First-principles data

LiTaSe2 [R3m] by r²SCAN+rVV10 => total magnetic moment per atom 0.00 Bohr magnetons per atom
Ti3Po2O10 [P1] by r2SCAN => high-frequency dielectric constant 6.17, minimum optical phonon frequency at q = 0 42 cm⁻¹, highest zone-centre vibrational frequency including the LO shift 792 cm⁻¹
Sr4Re6O19 [P-3m1], (0001) surface by r2SCAN => WF 5.07 eV
HfMn2FeCo4 [P4/mmm] by r2SCAN => maximum local magnetic moment 3.36 μB, magnetization 1.64 T, absolute DOS spin polarization at EF 69 %, min(E_non-FM) − EFM 82 meV per magnetic atom
RuInGa2 [P42/mnm] by r²SCAN+rVV10 => ΔEf -0.28 eV atom⁻¹
Ca3Y2C10 [Immm] by r2SCAN => lowest of the three principal plasma energies 3.01 eV, median-to-maximum ratio of the plasma frequencies along the three principal axes 0.75, solar absorption efficiency of a flat surface 44 %, luminous transmittance in daylight (10 nm film) 95 %, −ε1/ε2 at 633 nm 1.28, 633 nm reflectivity 53 %
AuGaTeS [Pna21] by r2SCAN => ΔEf -0.34 eV atom⁻¹
SrHg3Ti4O12 [R-3], (01-12) surface by r2SCAN => surface energy σ 1.06 J/m²
MgPo [P63/mmc], temperature: 900, bands: hse06, carriers: electrons, doping: 19 by r²SCAN's bands fitted to HSE06's (with spin-orbit coupling) => E_CBM − E_VBM of the bands used (HSE06+SOC) 0.10 eV
KHg [P-1], (100) surface by r2SCAN => WF 2.14 eV
ScMn2Co4Ga [P4/mmm] by revTPSS => calculated VBM–CBM gap 0.00 eV
Nb2V4O9 [Pbcn] by r²SCAN+U with independent particles and r²SCAN+U's gap, where absorption reaches 1 per μm => photon energy at α = 1 × 10⁴ cm⁻¹ 1.17 eV
MgAl2SiAs4 [Pmn21] by r2SCAN => mean atomic volume 23.2 A^3/atom
LiMoO2 [R-3m] by r²SCAN+U => shear elastic modulus 36 GPa, Young's modulus of elasticity 98 GPa
SiC2 [P42/mmc] by anisotropic Eliashberg theory in r²SCAN => anisotropic Migdal–Eliashberg critical temperature Tc calculated with r²SCAN 0.0 K
YVO4 [I41/amd], temperature: 600 by Boltzmann equation in r²SCAN+U => mean phonon thermal conductivity κph at 600 K calculated using r2SCAN with a Hubbard U correction 4.60 W/(m K), r2SCAN+U BTE phonon thermal conductivity κph in the direction of poorest heat conduction at 600 K 4.09 W/(m K), lattice thermal conductivity anisotropy κ_max/κ_min at 600 K (r2SCAN+U, BTE) 1.40, average phonon linewidth-to-frequency ratio at 600 K from the Boltzmann transport equation with r2SCAN+U 4.08 %, wave-like tunneling fraction of the lattice thermal conductivity at 600 K from the Boltzmann transport equation with r2SCAN+U 13.15 %
NbO2 [Pnma] by r2SCAN => density 5.46 g cm⁻³, formation energy ΔEcp relative to the most competing phases 164 meV/atom, atomization energy per atom 6.67 eV atom⁻¹, total density of states (TDOS) at EF 0.09 per eV per atom [observed: NbO2 (I41/a): density = 5.9 g/cm³ (X-ray); NbO2 (tetragonal, I41/a): cohesive energy = 6.9272 eV per atom (0 K)]
Rh2In3 [P-3m1], no spin by r2SCAN => mean atomic volume 19.2 A^3/atom
Zn3SiAs2Se2 [P-4m2] by r²SCAN+rVV10 => mean atomic volume 21.8 A^3/atom
CdIn7Ga2ON9 [P1] by r2SCAN => B0 143 GPa
B2 PdZn [Pm-3m] by r2SCAN => total magnetic moment per atom 0.00 Bohr magnetons per atom
SrAl2O(BO3)2 [P-6] by r2SCAN => mean atomic volume 13.9 A^3/atom [observed: SrAl2O(BO3)2 (R32): volume = 13.84 Å³/atom (diffraction)]
RbBC4N4 [I41/a] by r2SCAN => B0 11 GPa
CaTh2Ni2 [P-6m2] by r2SCAN => total magnetic moment per atom 0.10 Bohr magnetons per atom
Tl3PbNbO5 [Cm] by HSE06 => mean atomic volume 18.1 A^3/atom
RuOs3Al12 [Pmm2] by HSE06 => mean atomic volume 15.3 A^3/atom
KTlY2Hg2Te6 [Pmmn] by r2SCAN => total magnetic moment per atom 0.00 Bohr magnetons per atom
Hg13Cd2As8Cl12 [P21/c] by r²SCAN+rVV10 => ΔEf -0.63 eV atom⁻¹
AgCd7Ga27Al5N32 [P3m1], wavelength: 555, thickness: 200 by r2SCAN => yellowness (b*) 30, C*ab 32, solar absorption efficiency of a flat surface 56 %, luminous transmittance in daylight (200 nm film) 0.00 %, width of the hyperbolic energy window 0.25 eV, ΔR between polarizations at 555 nm 18 points
PbSnGeTe3 [P3m1] by r²SCAN+rVV10 => calculated VBM–CBM gap 0.65 eV
Ca3Al2Sb4 [C2/c], (10-1) surface by r2SCAN => ionisation energy 4.21 eV
MoN [P63/mmc] by r2SCAN => shear elastic modulus 227 GPa, Young's modulus of elasticity 567 GPa [observed: MoN (P63mc): shear modulus = 190 GPa (ultrasonic sound velocities)]